{"compound": "Ni3B", "space_group": "No. 62", "lab value": "formation enthalpy = -88.9 kJ/mol (orthorhombic, 298 K)", "method": "HSEsol", "formation energy [eV per atom]": -0.2}
{"compound": "PbCl2-type ThS2", "space_group": "No. 62", "lab value": "formation enthalpy = -626.3 kJ/mol (298 K)", "method": "DFT-PBE", "formation energy [eV per atom]": -2.0}
{"compound": "cubic CaTiO3", "lab value": "CaTiO3 (orthorhombic perovskite, Pnma): smallest direct gap = 3.5 eV (Gamma-Gamma, approximate)", "method": "PBE0", "calculated minimum direct band gap [eV]": 4.66}
{"compound": "elpasolite Cs2NaFeCl6", "method": "HSEsol", "remark": "in its own antiferromagnetic order", "magnetization M [Bohr magnetons per atom]": 0.0}
{"compound": "LaNi", "space_group": "No. 63", "method": "RPBE", "V/N [Å³/atom]": 24}
{"compound": "Cs2Hg3S4", "space_group": "No. 72", "lab value": "a = 6.278, b = 11.601, c = 14.431 Å (293 K, diffraction, on the paper's own axes)", "method": "r2SCAN+D3", "a [Å]": 6.274, "lattice constant b [Å]": 11.653, "length of lattice vector c [Å]": 14.419}
{"compound": "stannite Cu2CdSnSe4", "space_group": "I-42m", "lab value": "volume = 24.26 Å³/atom (diffraction)", "method": "r2SCAN+rVV10", "V/N [Å³/atom]": 24}
{"compound": "BaCuTeF", "space_group": "No. 129", "lab value": "band gap = 2.3 eV (P4/nmm, 298 K, bulk)", "method": "DFT (LDA)", "calculated minimum direct band gap [eV]": 0.77}
{"compound": "orthorhombic InVO4", "lab value": "bulk modulus = 69 GPa (powder, synchrotron X-ray diffraction in a diamond-anvil cell)", "method": "DFT-HSE06", "bulk modulus B [GPa]": 90}
{"compound": "PbO", "space_group": "No. 129", "lab value": "smallest direct gap = 2.84 eV (300 K, optical absorption)", "method": "DFT (LDA)", "calculated minimum direct band gap [eV]": 2.18}
{"compound": "hcp Ru", "space_group": "No. 194", "lab value": "a = 2.7, c = 4.27 Å (hcp, 293 K)", "method": "revPBE", "a [Å]": 2.731, "length of lattice vector c [Å]": 4.305}
{"compound": "Mn3Al2Si3O12", "space_group": "No. 230", "lab value": "formation enthalpy = -5686.9 kJ/mol (spessartine, 298 K)", "method": "rev-vdW-DF2", "formation energy [eV per atom]": -2.6}
{"compound": "CoTiO3", "space_group": "R-3", "lab value": "highest zone-centre phonon = 695 cm⁻¹ (powder, Raman spectroscopy)", "method": "r2SCAN+D3", "remark": "without LO-TO splitting", "highest Γ-point phonon frequency [cm⁻¹]": 685}
{"compound": "Heusler Mn2VAl", "space_group": "Fm-3m", "lab value": "saturation moment per atom = 0.5 μB (L2_1 Heusler)", "method": "r2SCAN0", "magnetization M [Bohr magnetons per atom]": 1.2}
{"compound": "Ag4V2O7", "space_group": "Pbca", "method": "r2SCAN0", "calculated minimum direct band gap [eV]": 3.86}
{"compound": "Nb3Br8", "space_group": "R-3m", "method": "vdW-DF2", "remark": "in its own antiferromagnetic order", "magnetization M [Bohr magnetons per atom]": 0.0}
{"compound": "α-MoO3", "space_group": "No. 62", "lab value": "volume = 12.68 Å³/atom (diffraction)", "method": "PBE+U", "remark": "it relaxed far from the starting structure", "V/N [Å³/atom]": 15}
{"compound": "Hg3AsS4Cl", "space_group": "No. 186", "system": "at the r²SCAN equilibrium geometry", "method": "DD-r2SCANH with spin-orbit coupling", "calculated minimum direct band gap [eV]": 3.00}
{"compound": "3C-SiC", "space_group": "F-43m", "lab value": "static permittivity = 10 (3C)", "method": "B3LYP", "static dielectric constant ε0": 9}
{"compound": "Heusler Co2MnSi", "space_group": "No. 225", "lab value": "saturation moment per atom = 1.23 μB (L2_1 Heusler)", "method": "MS2", "magnetization M [Bohr magnetons per atom]": 1.2}
{"compound": "galena (PbS)", "lab value": "zone-centre TO phonon = 67 cm⁻¹ (NaCl type, 77 K)", "method": "r2SCAN+rVV10", "transverse optical phonon frequency at the Γ point [cm⁻¹]": 60.9}
{"compound": "Re3B", "space_group": "Cmcm", "method": "BLYP", "formation energy [eV per atom]": -0.1}
{"compound": "L10 FePt", "space_group": "No. 123", "lab value": "volume = 13.70 Å³/atom (diffraction)", "method": "DFT-PBE", "V/N [Å³/atom]": 14}
{"compound": "Ca3Cr2Si3O12 garnet", "lab value": "volume = 10.79 Å³/atom (diffraction)", "method": "DFT (LDA)", "V/N [Å³/atom]": 10}
{"compound": "GdAg2", "space_group": "No. 139", "lab value": "volume = 21.84 Å³/atom (diffraction)", "method": "HSEsol", "V/N [Å³/atom]": 21}
{"compound": "tetragonal Mo2N", "method": "r2SCAN0", "C33 [GPa]": 430, "C44 [GPa]": 55.5, "C66 [GPa]": 185}
{"compound": "HgCr2Se4", "space_group": "Fd-3m", "method": "r2SCAN+rVV10, corrected for spin-orbit coupling", "formation energy [eV per atom]": -0.7}
{"compound": "InBr", "space_group": "No. 63", "lab value": "smallest direct gap = 2.33 eV (2 K, polarised reflection)", "method": "revPBE+D3", "calculated minimum direct band gap [eV]": 1.23}
{"compound": "graphite (C)", "space_group": "P63/mmc", "lab value": "volume = 8.82 Å³/atom (diffraction)", "method": "vdW-DF2", "V/N [Å³/atom]": 9}
{"compound": "DyFeO3", "space_group": "No. 62", "lab value": "volume = 11.31 Å³/atom (293 K, diffraction)", "method": "DFT-PBEsol", "V/N [Å³/atom]": 11}
{"compound": "C15 HfCo2", "space_group": "Fd-3m", "lab value": "formation enthalpy = -118.2 kJ/mol, or -0.4084 eV/atom (298 K, direct synthesis calorimetry)", "method": "r2SCAN, corrected for spin-orbit coupling", "formation energy [eV per atom]": -0.3}
{"compound": "CsTbCdSe3", "space_group": "No. 63", "system": "lattice parameters and atomic positions from r2SCAN+rVV10", "lab value": "band gap = 2.67 eV (single crystal, (010) face)", "method": "DFT-HSE06", "remark": "4f levels left out", "calculated minimum direct band gap [eV]": 3.10}